{"formula": "Cs2LiAlBr6", "sg": "Fm-3m", "xc": "r2SCAN", "formation energy [eV/atom]": -1.7}
{"formula": "Rh5Sn7", "sg": "I4mm", "xc": "r2SCAN", "calculated band gap [eV]": 0.0}
{"formula": "KP2", "sg": "P21/m", "case": "nonmagnetic calculation", "xc": "r2SCAN+rVV10", "calculated band gap [eV]": 0.0}
{"formula": "BaIr2P2", "sg": "I4/mmm", "case": "compare: structure", "experimental value": "volume 19.58 Å³/atom (diffraction)", "xc": "RPBE", "volume in RPBE [Å³ per atom]": 20.66, "formation energy in RPBE [eV per atom]": -0.826}